Crystal, Symmetry, Case, Functional, Result, experiment
BaSrCaWO6, No. 82, -, HSE06, calculated smallest direct gap 4.56 eV; calculated band gap with SOC 4.54 eV; crystal density 6.32 g/cm^3; formation energy with respect to competing phases 15 meV/atom, -
RbGa7, No. 166, (01-15) facet, r2SCAN, surface energy per unit area 0.64 J/m², -
Ca2Pd6Sb, No. 166, "neutral calcium monovacancy, at the Ca-rich extreme", r2SCAN, defect formation enthalpy ΔHf 3.69 eV, -
Ag16Cd7Ge8WTe8Se24, No. 1, -, r2SCAN+rVV10, bulk elastic modulus 33 GPa, -
Th2NiP2, P63/mmc, "(10-12) surface, no spin", r2SCAN, workfunction 2.88 eV, -
AgCu2AsSe4, No. 121, (1 1 0) facet, r2SCAN+rVV10, surface energy per unit area 0.44 J/m², -
Ga4GeSb2Te, No. 121, (1 1 0) facet, r2SCAN, surface energy per unit area 0.57 J/m², -
La2MoO6, No. 121, -, r2SCAN+rVV10, average volume per atom 16.4 Å^3/atom, volume 14.85 Å³/atom (diffraction)
CuAuGa2O4, No. 187, -, HSE06, calculated bandgap energy 1.49 eV, -
La5Si3, No. 12, (0 2 1) facet, r2SCAN, surface energy per unit area 0.86 J/m², -
TiGeSi, No. 63, -, r2SCAN, surface energy for the energetically favored orientation and termination 1.16 J/m², -
hexagonal ZrRuP, -, -, r2SCAN, formation energy E_f of the most favorable swap defect between two different elements 3.13 eV, -